Simulation summary

Cs3AsTe3 in P21/c / r2SCAN+rVV10 / largest principal value of the r2SCAN BTE lattice thermal conductivity tensor at 300 K 0.27 W m⁻¹ K⁻¹
VRuIr6 in Pm-3m / r²SCAN (remark: the magnetic order is undecided) / net magnetic moment μ 0.1 μ_B/atom
NiBe2 in Fd-3m / r²SCAN / B_0 171 GPa
MgPt2Be2 in P42/mnm / GGA-PBEsol / mass per unit volume 11.79 g/cm^3 / decomposition energy ΔE_d (compound minus competing phases) -44 meV atom⁻¹ / DOS(E_F) 0.26 per eV per atom
SnSe in P6_3/mmc / r2SCAN+rVV10 / E_f -0.4 eV per atom; vs lab value: SnSe (Pnma): formation enthalpy = -88.7 kJ/mol, or -0.46 eV/atom (298.15 K)
Bi2In4S9 in P2_1/m / r2SCAN+rVV10 / volume 23 Å³/atom; vs lab value: volume = 23.40 Å³/atom (diffraction)
Mg2BC in R3m, spin-orbit: if heavy / r²SCAN / ρ_ph(300 K) along the best-conducting direction (r2SCAN, SOC-corrected where applicable) 7.80 uOhm cm / resistivity along the most resistive direction divided by that along the least resistive (r²SCAN, any spin-orbit correction included) 1.39 / r2SCAN Ziman electron-phonon resistivity at 77 K, SOC-corrected where applicable 0.59 uOhm cm / temperature coefficient of the phonon-limited resistivity at 300 K (r2SCAN, with any spin-orbit correction) 0.481 % per K / Drude relaxation time at 300 K (r2SCAN, with any spin-orbit correction) 9.8 fs / plasma frequency (r2SCAN, with any SOC correction) 7.61 eV
ZnAlP2N5 in Cm / HSE / computed direct band gap 3.94 eV
Si2O(BO3)2 in Cm / HSE / volume 17 Å³/atom
ScTaN2 in P6_3/mmc / r²SCAN / E_f -1.9 eV per atom
InVO4 in Cmcm / r2SCAN+U / net magnetic moment μ 0.0 μ_B/atom
NaAl4Mo3Re4O27 in Pmc2_1 / r²SCAN / B_0 112 GPa
Y2ScCS2 in P63/mmc / r²SCAN (remark: the magnetic order is undecided) / maximum atomic magnetic moment μ_max 0.29 Bohr magnetons / μ_0M_s 0.06 T / absolute DOS spin polarization at E_F 12 % / energy gain of the FM state over the most stable alternative spin configuration 3 meV per magnetic atom
Ge2SiAs in R-3m / r2SCAN+rVV10 / net magnetic moment μ 0.0 μ_B/atom
Mo2Te3Se in P63/mmc, temperature: 900, bands: hse06, carriers: electrons, doping: 19 / strained cells' levels (r2SCAN, without spin-orbit coupling) / electron deformation potential 0.9 eV
VF4 in P2_1/c / r2SCAN+U+rVV10 / E_f -3.0 eV per atom; vs lab value: formation enthalpy = -1412 kJ/mol (298 K, tabulated standard value)
LiZr2N2Cl2 in R-3m / rev-vdW-DF2 / net magnetic moment μ 0.0 μ_B/atom
Cs6ZnTl6Ge6 in R-3 / r²SCAN / net magnetic moment μ 0.0 μ_B/atom
ZnHf4S8 in F-43m / r2SCAN+rVV10 / E_f -1.7 eV per atom
Ta4BTe4 in Pbam / rev-vdW-DF2 / E_f -0.4 eV per atom
Ti2FeNiSn2 in P-4m2 / r²SCAN / volume 18 Å³/atom
ZnInGaGeN4 in I-4, (100) surface / r²SCAN / E_surf 1.8 J m-2
Rh4Pd4Ge in I4/mmm / r²SCAN / computed bandgap energy 0.0 eV
BiAsO3 in P2_1 / r2SCAN+D4 / B_0 28 GPa